Calculated properties

Crystal  Symmetry  Case  Functional  Remark  Result  observed
UCu2Ge2  P4/nmm, no. 129  -  rev-vdW-DF2  -  density of states within about 0.2 eV of the Fermi energy 1.436 states/eV per atom; spin polarization near the Fermi level 78.67 %; highest spin moment of any atom 2.112 μ_B  UCu2Ge2 (ThCr2Si2 type, I4/mmm): ordered moment 1.6 μB (for U)
D022 NbAl3  I4/mmm  +0.75% shear strain between [100] and [001]  HSE06  -  density of states within about 0.2 eV of the Fermi energy 0.118 states/eV per atom; strain-induced change in total energy 0.317 meV/atom; stress in shear 0.863 GPa  -
Tl2Bi2Se5  P-3m1, no. 164  -  r²SCAN  -  density of states within about 0.2 eV of the Fermi energy 0.279 states/eV per atom  -
rutile MoO2  -  -  LDA  doubtful: the run may have ended in a false, metastable or unconverged electronic or spin state  density of states within about 0.2 eV of the Fermi energy 1.208 states/eV per atom  -
Zr2IrNiGe4  Pm, no. 6  -  MS0  -  density of states within about 0.2 eV of the Fermi energy 0.335 states/eV per atom  -
Sc5AsTe4  Immm  -  r²SCAN+SOC  -  density of states within about 0.2 eV of the Fermi energy 0.708 states/eV per atom  -
La4AsPTe2  Pmm2, no. 25  -2% biaxial strain in the (001) plane  HSE06  -  density of states within about 0.2 eV of the Fermi energy 0.264 states/eV per atom; strain-induced change in total energy 10.13 meV/atom; average in-plane stress (tensile positive) -2.667 GPa  -
Mo4AlSn  I422, no. 97  -  MS1  -  density of states within about 0.2 eV of the Fermi energy 0.882 states/eV per atom  -
Ti2FeCo2  Immm, no. 71  +2% uniaxial strain along [001]  r²SCAN  doubtful  density of states within about 0.2 eV of the Fermi energy 0.912 states/eV per atom; spin polarization near the Fermi level -15.96 %; highest spin moment of any atom 2.548 μ_B  -
ZrVS2Se2  P-6m2, no. 187  -  PBEsol  -  density of states within about 0.2 eV of the Fermi energy 0.473 states/eV per atom; spin polarization near the Fermi level -34.82 %; highest spin moment of any atom 1.147 μ_B  -
Y2Zn2In  P4/mbm, no. 127  -  LDA  doubtful  density of states within about 0.2 eV of the Fermi energy 0.788 states/eV per atom  -
CoAu5Ga2Bi2  P3m1  -  WC  -  density of states within about 0.2 eV of the Fermi energy 0.476 states/eV per atom  -
Au2MnF6  C2/m, no. 12  -  optB86b-vdW  -  density of states within about 0.2 eV of the Fermi energy 0.152 states/eV per atom; spin polarization near the Fermi level 64.36 %; highest spin moment of any atom 2.908 μ_B  -
Mg4ZnGa  P4/mmm  +3% uniaxial strain along [100], other dimensions held  PBEsol  -  density of states within about 0.2 eV of the Fermi energy 0.400 states/eV per atom; longitudinal stress in uniaxial tension (+) or compression (−) 1.878 GPa  -
MnPd2In  I4/mmm, no. 139  -  v2-sregTM  -  density of states within about 0.2 eV of the Fermi energy 0.375 states/eV per atom; mean Fermi speed 5.597 10⁵ m/s; spin polarization near the Fermi level -16.84 %; highest spin moment of any atom 3.840 μ_B  MnPd2In (cubic, Fm-3m): ordered moment 4.3 μB (for Mn, 4.2 K)
TaIr  Pnma  -  r²SCAN+rVV10  -  density of states within about 0.2 eV of the Fermi energy 0.412 states/eV per atom  -
ScHfIrCo  F-43m, no. 216  +1% biaxial strain in the (110) plane  MS-PBEl  -  density of states within about 0.2 eV of the Fermi energy 0.330 states/eV per atom; mean Fermi speed 4.863 10⁵ m/s; spin polarization near the Fermi level 63.31 %; highest spin moment of any atom 1.408 μ_B  -
Cu2Al5  I4/mmm, no. 139  -  WC  -  density of states within about 0.2 eV of the Fermi energy 0.370 states/eV per atom  -
Au2Cu3NiIn2  Amm2  -  PBEsol  -  density of states within about 0.2 eV of the Fermi energy 0.367 states/eV per atom  -
Rh3PtCu3  R3m  on the lattice of Co3PtCu3  MS1  -  density of states within about 0.2 eV of the Fermi energy 1.094 states/eV per atom  -
Hf4TiW  Amm2, no. 38  -  HSE06  -  density of states within about 0.2 eV of the Fermi energy 0.780 states/eV per atom  -
Cd2Zn3Ga3  R32, no. 155  +2% biaxial strain in the (0001) plane  r²SCAN+D3(BJ)  doubtful  density of states within about 0.2 eV of the Fermi energy 0.333 states/eV per atom  -
Cu  Fm-3m  -  r²SCAN  -  density of states within about 0.2 eV of the Fermi energy 0.282 states/eV per atom; mean Fermi speed 11.53 10⁵ m/s; G_Hill 56.92 GPa; Young's modulus E in the Hill approximation 152.8 GPa; single-crystal elastic constant C11 199.5 GPa; single-crystal elastic constant C12 142.4 GPa  shear modulus 46.4 GPa (fcc), Young's modulus 117 GPa (fcc), C11 168 GPa (fcc, single crystal, 298 K), C12 121.6 GPa (fcc, 300 K, resonant ultrasound spectroscopy)
TaMoCN  R-3m  -  TPSS  -  density of states within about 0.2 eV of the Fermi energy 0.384 states/eV per atom  -
BaCuTe2  P4/nmm, no. 129  +1% biaxial strain in the (001) plane, other dimensions held  r²SCAN  -  density of states within about 0.2 eV of the Fermi energy 0.243 states/eV per atom; strain-induced change in total energy 1.999 meV/atom; average in-plane stress (tensile positive) 0.959 GPa  -
ordered Pd4Se0.5S0.5  P-4, no. 81  +1.6% uniaxial strain along [100]  r²SCAN  -  density of states within about 0.2 eV of the Fermi energy 0.490 states/eV per atom; strain-induced change in total energy 1.466 meV/atom; longitudinal stress in uniaxial tension (+) or compression (−) 1.884 GPa  -
VW3  Immm, no. 71  -1.6% biaxial strain in the (010) plane  AM05  -  density of states within about 0.2 eV of the Fermi energy 0.404 states/eV per atom; mean Fermi speed 7.086 10⁵ m/s  -
ordered Sn0.625Si0.375  P-4m2, no. 115  -  r²SCAN  -  density of states within about 0.2 eV of the Fermi energy 0.079 states/eV per atom  -
NbSi  Cmmm, no. 65  -  LDA (VWN)  -  density of states within about 0.2 eV of the Fermi energy 0.524 states/eV per atom; mean Fermi speed 7.244 10⁵ m/s  -
SiSb3  R-3m, no. 166  -  r²SCAN  -  density of states within about 0.2 eV of the Fermi energy 0.353 states/eV per atom  -
Hf4MgN2Te  P-6m2, no. 187  -  r²SCAN  -  density of states within about 0.2 eV of the Fermi energy 0.432 states/eV per atom  -
Zr4RuN4  I4/m, no. 87  -  r²SCAN  -  density of states within about 0.2 eV of the Fermi energy 0.439 states/eV per atom  -